Computed values

1. Ta2O5 (tantala) (Cmmm): PBE volume 14.2 Å³ per atom [measured: Ta2O5 (Pmmm): volume = 12.73 Å³/atom (diffraction)]
2. cesium cadmium mercury bromide Cs2CdHgBr6 (P-3m1): PBE volume 37.9 Å³ per atom
3. BaPbSO6 (F-43m): PBE volume 15.9 Å³ per atom
4. BiSb3Se2Te4 (Pm): SevenNet-l3i5+D3(BJ) (machine-learned potential) volume 29.9 Å³ per atom
5. PtNiGeSi (Pmn21): PET-OMat-S (machine-learned potential) volume 14.6 Å³ per atom
6. aluminum indium gallium arsenide AlInGa4As6 (Cm): LDA volume 23.1 Å³ per atom
7. MgBe3O4 (P3m1): SevenNet-l3i5 (machine-learned potential) volume 8.2 Å³ per atom
8. cobalt nickel boride CoNiB2 (C2/m): PBEsol volume 7.7 Å³ per atom
9. alpha-gadolinium: PBEsol volume 31.3 Å³ per atom [measured: volume = 33.05 Å³/atom (106 K, diffraction)]
10. Cd8ZnHg3S2Se10 (P1): r2SCAN volume 27.9 Å³ per atom
11. Ga2NP (P3m1): SevenNet-l3i5 (machine-learned potential) volume 16.3 Å³ per atom
12. wolframite InTaO4 (P2/c): MACE-MPA-0 (machine-learned potential) volume 12.5 Å³ per atom [measured: volume = 11.98 Å³/atom (diffraction)]
13. 3R-NbS2 (R3m): r2SCAN+D3(BJ) volume 19.4 Å³ per atom
14. S (sulfur) (P3221): PBE+D3(BJ) (remark: doubtful) volume 23.3 Å³ per atom [measured: S (Fddd): volume = 26.15 Å³/atom (293 K, diffraction)]
15. indium gallium aluminum selenide InGaAl2Se6 (R3): PBEsol volume 21.7 Å³ per atom
16. Os4GeSn3 (R3): MACE-MPA-0 (machine-learned potential) volume 16.8 Å³ per atom
17. InGa3PAs2Sb (Pm): MACE-MPA-0 (machine-learned potential) volume 26.0 Å³ per atom
18. magnesium cadmium zinc sulfide MgCdZn2S4 (P3m1): PBEsol volume 21.3 Å³ per atom
19. TiSiO4 (titanium orthosilicate) (P321): PET-MAD-S 1.6+D3(BJ) (machine-learned potential) volume 18.0 Å³ per atom
20. hexagonal lanthana (P-3m1): MACE-MPA-0 (machine-learned potential) volume 16.5 Å³ per atom [measured: La2O3 (Ia-3): volume = 18.62 Å³/atom (diffraction)]
21. SiGeO4 (I-4m2): rigid-ion Morse (force field) volume 18.9 Å³ per atom
22. ordered Hf0.5Ti0.5 (C2): PET-OMat-S (machine-learned potential) volume 20.0 Å³ per atom
23. ordered Hf0.5Zr0.5Se2 (R-3m): PBEsol volume 21.1 Å³ per atom
24. rock-salt InN (Fm-3m): PBE volume 13.0 Å³ per atom [measured: InN (P63mc): volume = 15.39 Å³/atom (diffraction)]
25. calcium iron phosphide CaFe2P2 (I4/mmm): PBE volume 14.6 Å³ per atom [measured: volume = 14.84 Å³/atom (diffraction)]
26. intermetallic Ta3In5 (Im-3m): PBEsol volume 19.6 Å³ per atom
27. ThB12 (Fm-3m): PBEsol volume 8.3 Å³ per atom
28. Mg2Zn2S3Se (P3m1): PBEsol volume 21.6 Å³ per atom
29. indium scandium nitride In2ScN3 (Cmc21): PBE volume 15.5 Å³ per atom
30. SnSiO4 (P2): SevenNet-0 (machine-learned potential) volume 16.5 Å³ per atom
31. cubic SrTiO3 (Pm-3m): r2SCAN volume 12.0 Å³ per atom [measured: volume = 11.91 Å³/atom (diffraction)]
32. β-InGaO3: PBEsol volume 12.4 Å³ per atom [measured: InGaO3 (P63/mmc): volume = 11.42 Å³/atom (diffraction)]